Task: estimate the HSE06 result for Ni$_8$La$_2$SiGe [Immm].
Answer: calculated E$_g$ 0.00 eV

Task: estimate the HSE06 result for MgZn3STeSe2 [Pmm2].
Answer: calculated E$_g$ 2.02 eV

Task: estimate the GLLB-SC result for K3P [P63/mmc].
Answer: calculated E$_g$ 2.41 eV

Task: estimate the HISS+SOC result for Pb$_2$SeTe [R$\bar{3}$m] (biaxially strained by -3% in the (0001) plane).
Answer: calculated E$_g$ 0.00 eV
Measurements on unstrained PbSe0.5Te0.5 (alloy, Fm-3m) find a band gap of 0.3 eV (300 K, optical gap).